DFT results

crystal, symmetry, system, method, remark, mean atomic volume [Å³ per atom], experiment
Ti3Ge2SiN8, R3m, -, SevenNet-0 (machine-learned potential), -, 10.3, -
VWCN, P3m1, -1.6% uniaxial strain along [1-100], MACE-MPA-0 (machine-learned potential), -, 9.5, -
C52H32N6, P-1, at 1.5 GPa, r²SCAN+D3(BJ), doubtful: the cell isn't fully relaxed, 9.2, "C52H32N6 (P-1) at ambient pressure: volume = 10.63 Å³/atom (295 K, diffraction)"
TiBi4, Ibam, -, BEEF-vdW, -, 30.4, -
Ti2Co3Ni2Al3, P4mm, [100] axis strained uniaxially by +4.5%, CHGNet 0.3.0 (machine-learned potential), -, 12.4, -
Pb5H10N2Te2, C2/c, at 6 GPa, rVV10, -, 15.3, -
In2SnAs, P63/mmc, -, MACE-MPA-0 (machine-learned potential), -, 26.4, -
Sr3Fe2O4Cl2, I4/mmm, -, r2SCAN, -, 16.1, -
Ce2Pt4ZnAl3, P-4m2, -, PET-OMat-S (machine-learned potential), -, 19.0, -
L10 CoPd, -, -, PET-OMat-S (machine-learned potential), -, 13.3, -
α-strontium aluminate, -, -1% biaxial strain parallel to (010), r2SCAN, -, 13.6, unstrained SrAl2O4 (P21): volume = 13.71 Å³/atom (diffraction)
IrAgPtNiAl4, Pmmm, -, HSE12s, -, 13.9, -
TlRuCrO6, P-31c, -, PBEsol, doubtful: the cell isn't fully relaxed, 12.0, -
mitrofanovite Pt3Te4, R-3m, at 0.5 GPa, MACE-MPA-0 (machine-learned potential), -, 24.8, Pt3Te4 (R-3m) at ambient pressure: volume = 23.21 Å³/atom (diffraction)
Cr2Ir, Fd-3m, -0.5% biaxial strain parallel to (001), PBEsol, -, 11.9, -
orthorhombic chromium(II) iodide, -, -, r²SCAN+D3(BJ), -, 33.5, volume = 33.43 Å³/atom (diffraction)